Computed values

Task: estimate the SG4 result for Pb3HgSSe3 [Cm].
Answer: volume 27.6 Å³ per atom

Q: What does GFN1-xTB (tight binding) give for Si7C6Ge [R3m] (external pressure of 3 GPa)?
A: The volume is 12.7 Å³ per atom.

Task: estimate the DFT (PBEsol) result for HgSnZn2Te4 [C2/m].
Answer: volume 25.5 Å³ per atom

Q: What does r2SCAN meta-GGA give for Pd7PbP2 [I4/mmm]?
A: The volume is 15.9 Å³ per atom.

Q: What does HSE06 hybrid DFT give for CaScMg4Cu4 [P-1]?
A: The volume is 20.4 Å³ per atom.

Q: What does PET-MAD-S 1.6 (machine-learned potential) give for K4Na2SbBi [P-6m2]?
A: The volume is 38.8 Å³ per atom.

Task: estimate the SevenNet-l3i5 (machine-learned potential) result for VSn [P6/mmm] (-1% equibiaxial strain in (10-10)).
Answer: volume 19.7 Å³ per atom

Q: What does DFT (PBEsol) give for ZrTa2Si2 [P4/mbm]?
A: The volume is 16.3 Å³ per atom.

Q: What does PET-OMat-S (machine-learned potential) give for W2Co3PtNi2 [Pmm2] (uniaxially strained by +0.75% along [001])?
A: The volume is 12.5 Å³ per atom.

Q: What does MACE-MPA-0 (machine-learned potential) give for YInOTe2 [P4/nmm]?
A: The volume is 27.1 Å³ per atom.

Task: estimate the SevenNet-l3i5 (machine-learned potential) result for Li2SrCrO4 [I-42m].
Answer: volume 12.2 Å³ per atom

Task: estimate the DFT (PBEsol) result for Ti8Co7Ir [I4/mmm] (external pressure of 12 GPa).
Answer: volume 12.3 Å³ per atom

Task: estimate the SOGGA result for NiRhTe [F-43m].
Answer: volume 17.1 Å³ per atom

Task: estimate the HSE06+D3 result for CO2 [R-3m] (external pressure of 0.5 GPa).
Answer: volume 14.5 Å³ per atom
In experiments on CO2 (Pa-3) at ambient pressure, the volume is 14.82 Å³/atom (150 K, diffraction).

Q: What does r2SCAN meta-GGA give for Cu2HgTiSeTe3 [Cm]?
A: The volume is 27.5 Å³ per atom.

Task: estimate the DFT (PBEsol) result for CuZr [Cmcm].
Answer: volume 16.9 Å³ per atom

Task: estimate the HSE06+D3 result for SnBiSe3 [R-3].
Answer: volume 29.9 Å³ per atom

Task: estimate the DFT (PBEsol) result for MgHg3S3Te [P3m1].
Answer: volume 26.9 Å³ per atom

Task: estimate the r2SCAN meta-GGA result for Fe4Si3Ge3 [C222] (uniaxially strained by -0.75% along [001]).
Answer: volume 12.5 Å³ per atom

Q: What does MACE-MPA-0 (machine-learned potential) give for In3AlAs4 [P1]?
A: The volume is 28.0 Å³ per atom.

Task: estimate the DFT (PBEsol) result for Cd3BeSe4 [R3m].
Answer: volume 25.2 Å³ per atom

Q: What does r2SCAN meta-GGA give for MgTiZn [P4/nmm]?
A: The volume is 17.5 Å³ per atom.

Task: estimate the r2SCAN meta-GGA result for MgCdSe2 [Amm2].
Answer: volume 28.8 Å³ per atom

Q: What does DFT-LDA give for NbRh [P4/mmm]?
A: The volume is 15.0 Å³ per atom.
In the lab, it shows a volume of 15.38 Å³/atom (diffraction).

Q: What does rev-vdW-DF2 give for InB3N2Sb2 [Pmm2]?
A: The volume is 16.8 Å³ per atom.

Task: estimate the HSE06 hybrid DFT result for PbHg2ZnTe4 [R3m].
Answer: volume 36.4 Å³ per atom

Task: estimate the DFT (PBEsol) result for BaPdO3 [P6_3mc].
Answer: volume 14.8 Å³ per atom

Q: What does DFT (PBEsol) give for InGaAl8As4P6 [Pm] (-1.5% equibiaxial strain in (001))?
A: The volume is 21.4 Å³ per atom.

Task: estimate the PET-OMat-S (machine-learned potential) result for Al7N5P2 [R3m].
Answer: volume 13.0 Å³ per atom

Task: estimate the HSE06 hybrid DFT result for SmLa2O4Cl [P4/mmm].
Answer: volume 18.9 Å³ per atom

Q: What does PET-OMat-S (machine-learned potential) give for Co3Ni4 [I4/mmm] (+0.8% uniaxial strain along [001])?
A: The volume is 10.8 Å³ per atom.

Task: estimate the DFT (PBEsol) result for Zr2V2B3 [C2/m].
Answer: volume 13.3 Å³ per atom